ordered ZnSe0.5Te0.5 in R-3m, #166
functional: MACE-MPA-0 (machine-learned potential)
atomic volume: 21.5 Å³/atom

FeMoSn in P6_3/mmc, #194, -3% biaxial strain in the (0001) plane
functional: DFT-PBEsol
atomic volume: 14.7 Å³/atom

AlBN2 in P-4m2, #115
functional: DFT-PBE
atomic volume: 8.2 Å³/atom

CdGeIn2O6 in P-6m2, #187, at 5 GPa
functional: DFT-PBE
atomic volume: 13.1 Å³/atom

Co3Au3Al2 in Fmmm
functional: DFT-PBEsol
atomic volume: 13.6 Å³/atom

K2NiF4-type O4Sr2Ti, +0.75% biaxial strain in the (100) plane
functional: DFT-PBEsol
atomic volume: 13.5 Å³/atom
experiment: unstrained O4Sr2Ti (I4/mmm): volume = 13.58 Å³/atom (diffraction)

MgZn3S2Se2 in P3m1
functional: PBE+D3(BJ)
atomic volume: 21.8 Å³/atom

Sn3SSeTe in C2, C2 order with 57% unlike pairs
functional: DFT-PBE
atomic volume: 28.8 Å³/atom